{"compound": "SrPb2O2Cl2", "space_group": "No. 12", "method": "r2SCAN meta-GGA", "calculated energy gap [eV]": 2.8}
{"compound": "CsLi2TeBr", "space_group": "I4mm", "system": "on the lattice of CsLi2TeCl", "method": "r2SCAN-L", "calculated energy gap [eV]": 3.1}
{"compound": "Gd3GaO6", "space_group": "No. 146", "method": "HSE06 hybrid DFT", "calculated energy gap [eV]": 5.4}
{"compound": "InGaAsSb", "space_group": "P4mm", "system": "+1.5% biaxial strain in the (001) plane, other dimensions held", "method": "optPBE-vdW", "calculated energy gap [eV]": 0.0}
{"compound": "IrCu3", "space_group": "No. 47", "method": "HSE06 hybrid DFT", "calculated energy gap [eV]": 0.0}
{"compound": "BaAg2SiS4", "space_group": "No. 121", "measured": "band gap = 2.2 eV (powder, diffuse reflectance)", "method": "r2SCAN+D3(BJ)", "calculated energy gap [eV]": 1.4}
{"compound": "C2Br4S2", "space_group": "No. 14", "system": "in the C2Cl4S2 lattice", "method": "HSE06+D3(BJ)", "calculated energy gap [eV]": 3.7}
{"compound": "ZnCdAs4", "space_group": "P2/m", "method": "optPBE-vdW", "calculated energy gap [eV]": 0.0}
{"compound": "Cd6TeS5", "space_group": "P1", "method": "DFT-LDA", "calculated energy gap [eV]": 0.0}
{"compound": "Ga2SbS4", "space_group": "No. 87", "system": "biaxial ε∥ = +2.4%, (001) plane", "method": "HSE06 hybrid DFT", "remark": "doubtful: a missing or small moment may come from starting with too little spin, or none", "calculated energy gap [eV]": 0.0}
{"compound": "CaMg2Ga2N4", "space_group": "No. 8", "method": "evGW0@r2SCAN", "calculated energy gap [eV]": 3.0}
{"compound": "La5YO9", "space_group": "P3m1", "method": "DD-r2SCANH", "calculated energy gap [eV]": 6.1}
{"compound": "Hf3Pt2SSe9", "space_group": "P3m1", "system": "+1% uniaxial strain along [1-100], other dimensions held", "method": "HSE06 hybrid DFT", "calculated energy gap [eV]": 0.8}
{"compound": "NiAs-type BaO", "space_group": "P63/mmc", "measured": "BaO (Fm-3m): band gap = 4.2 eV (single crystal)", "method": "EV93", "calculated energy gap [eV]": 2.9}
{"compound": "dimagnesium iron hexahydride (Mg2FeH6)", "space_group": "No. 225", "system": "at 20 gigapascals", "method": "B3LYP", "calculated energy gap [eV]": 4.8}
{"compound": "cadmium carbodiimide (CdCN2)", "space_group": "No. 166", "method": "N12", "calculated energy gap [eV]": 2.5}
{"compound": "SrCuSeF", "space_group": "No. 129", "system": "+2% uniaxial deformation along [110]", "measured": "SrCuSeF (P4/nmm): band gap = 2.8 eV (film, UV-vis-NIR optical transmission)", "method": "HISS", "calculated energy gap [eV]": 2.9}
{"compound": "LiCuZnSnS2Se2", "space_group": "No. 1", "method": "DFT-LDA", "calculated energy gap [eV]": 0.4}
{"compound": "PbCdSn2Te4", "space_group": "No. 10", "system": "-0.8% uniaxial deformation along [001]", "method": "HSE06 hybrid DFT", "calculated energy gap [eV]": 0.0}
{"compound": "ScInSb2S6", "space_group": "R3m", "system": "-3% biaxial strain in the (0001) plane", "method": "PBE0", "calculated energy gap [eV]": 1.3}
{"compound": "barium polonide (BaPo)", "space_group": "No. 225", "method": "PBEsol0", "calculated energy gap [eV]": 2.6}
{"compound": "wurtz-kesterite CZSiS", "system": "biaxial ε∥ = -1.2%, (100) plane", "measured": "unstrained Cu2ZnSiS4 (orthorhombic, wurtzite-derived, Pmn21): band gap = 3.25 eV", "method": "HSE06 hybrid DFT", "calculated energy gap [eV]": 3.1}
{"compound": "Sc3NiCu2", "space_group": "No. 65", "system": "biaxial ε∥ = -3%, (001) plane", "method": "vdW-DF3-opt2", "calculated energy gap [eV]": 0.0}
{"compound": "Ta3V2", "space_group": "No. 69", "method": "HSE12", "calculated energy gap [eV]": 0.0}